First-principles data

GGA-PBEsol run on InAlS3 (P63/mmc) finished: conduction-band effective mass = 0.15 m_0
PET-OMat-S (machine-learned potential) run on ordered ZrIrAl1.5Ga0.5 (Cm), +1% biaxial strain in the (010) plane finished: atomic volume = 17.3 A^3/atom
r²SCAN run on Au1 Pt2 Sn4 (R-3m) finished: E_form = -0.42 eV/atom
TM run on Pd2SnS6 (C2/m) finished: calculated energy gap = 0.41 eV
SG4 run on BaCaY2O8 (Cm) finished: calculated energy gap = 0.00 eV
mBEEF run on Cd1 Sb4 Sc4 Se1 (R3m) (remark: doubtful) finished: conduction-band effective mass = 0.46 m_0
MGGAC run on Cu6CoNi (P-6m2) (remark: doubtful) finished: spin polarization ratio near the Fermi energy = -28.31 %
r²SCAN run on F6 In1 Tl1 (R-3) finished: conduction-band effective mass = 0.53 m_0
optPBE-vdW run on Mo3 S7 Te1 Ti1 (Pm) finished: DOS near EF (about ±0.4 eV) = 0.409 states/eV per atom
DD-RSH-CAM run on Ag1 Ba2 F2 Li1 Te2 (P-4m2), +6.75% shear strain between [001] and [100] finished: onset of the high-absorption region (α ≥ 10/μm) = 4.016 eV, optical reflectivity at a wavelength of 589 nm = 15.66 %, optical constant n at 589 nm = 2.310, imaginary part of the refractive index at 589 nm = 0.000, optical constant n at 193 nm = 1.851, imaginary part of the refractive index at 193 nm = 2.019
GGA-PBEsol run on Co4 Ge4 Nb1 Ti2 (Immm), +1.5% biaxial strain in the (010) plane finished: atomic volume = 13.6 A^3/atom
LDA run on LiAlSe2 (Aem2) finished: conduction-band effective mass = 0.30 m_0
HSE run on Ag2 Sn1 Tl3 Zr2 (Fmmm) finished: E_form = -0.12 eV/atom
MS-B86bl run on In1 Re5 (Cmmm) finished: E_form = 0.38 eV/atom
SCAN+rVV10 run on Ga6 O12 S1 Sr4 (I-43m) finished: atomic volume = 18.5 A^3/atom
MACE-MPA-0 (machine-learned potential) run on Cu1 Sb1 Te1 (Pmn21) finished: E_form = -0.01 eV/atom
HSE run on Cr3 Ta5 (P4/mmm) finished: minimum optical phonon frequency ω_min at the Γ point (imaginary modes negative) = -65.76 cm-1
r²SCAN run on ordered In0.8Ga0.2As (I-4), on the lattice of In4GaP5 finished: calculated direct band gap = 0.835 eV; vs experiment: In0.8Ga0.2As (alloy, zinc blende, F-43m): band gap = 0.56 eV (film, 77 K, photoluminescence)
PBEsol+D3 run on Cl4 K1 Sb1 (C2/m) (remark: doubtful: it relaxed to a cell whose proportions differ from the given one's by over 8%) finished: E_form = -1.56 eV/atom
r²SCAN run on Mg5 Zr4 (I4/mmm), +1% biaxial strain in the (110) plane finished: atomic volume = 23.0 A^3/atom
HSE run on cubic tantalum mononitride finished: single-crystal elastic constant C44 = 65.14 GPa, Voigt-Reuss-Hill Poisson ratio ν_VRH = 0.340, longitudinal wave speed cL in a polycrystal = 5.937 km/s, polycrystalline shear wave velocity = 2.924 km/s, Debye temperature from elastic constants = 446.3 K
rev-vdW-DF2 run on C13H10N4O5 (C2), +3% biaxial strain in the (010) plane, other dimensions held finished: calculated direct band gap = 2.080 eV
HSE run on Ni2 Rh1 Ta1 (P4/mmm) finished: calculated energy gap = 0.00 eV
HSE run on Mg8SSe7 (P3m1) finished: calculated energy gap = 3.72 eV
r²SCAN run on In1 Mg4 Pd1 Pt2 (R-3m), on the lattice of Mg4Pt2PdAg finished: DOS near EF (about ±0.2 eV) = 0.256 states/eV per atom, polycrystalline shear modulus in the Voigt-Reuss-Hill approximation = 41.07 GPa, modulus of elasticity (Hill average) = 110.9 GPa, single-crystal elastic constant C11 = 204.5 GPa, single-crystal elastic constant C12 = 95.13 GPa, single-crystal elastic constant C13 = 69.74 GPa
HSE06+D3(BJ) run on C18H10Cl2Sb2O4 (P21/c) finished: E_form = -0.08 eV/atom
GGA-PBEsol run on Ca1 Cu3 O4 (Cmmm), -1% uniaxial strain along [010] finished: DOS near EF (about ±0.2 eV) = 0.325 states/eV per atom, spin polarization ratio near the Fermi energy = -0.48 %, largest atomic spin magnetic moment = 0.134 Bohr magnetons
r2SCAN+rVV10 run on Ag1 Cr4 Te8 Zn1 (F-43m) finished: DOS near EF (about ±0.4 eV) = 0.253 states/eV per atom, spin polarization ratio near the Fermi energy = 28.37 %, largest atomic spin magnetic moment = 3.233 Bohr magnetons
PET-MAD-S 1.6 (machine-learned potential) run on ordered In1.5Al0.5NAs (P3m1) (remark: doubtful: the cell is unstable against strain in DFT) finished: bulk modulus B = 84 GPa
r2SCAN+SOC run on Au4 Pd3 Ti2 (C2/m) (remark: doubtful: it includes the strain energy of another functional's geometry) finished: E_form = -0.50 eV/atom
PBEsol+DMFT run on Co1 H6 Rh1 (R-3) finished: largest paramagnetic-state d-shell local moment at long times = 0.054 Bohr magnetons, instantaneous d-shell moment (maximum over sites) = 1.234 Bohr magnetons, quasiparticle mass renormalisation = 1.189
GGA-PBEsol run on Fe1 Pt1 Rh1 (I4mm) (remark: not the ground state) finished: lattice parameter along the a axis = 2.688 Å, length of lattice vector c = 11.06 Å, mass per unit volume = 14.70 g/cm3, mean NN distance = 2.580 Å, minimum first-shell distance around Pt = 2.625 Å, maximum first-shell bond length around platinum = 2.767 Å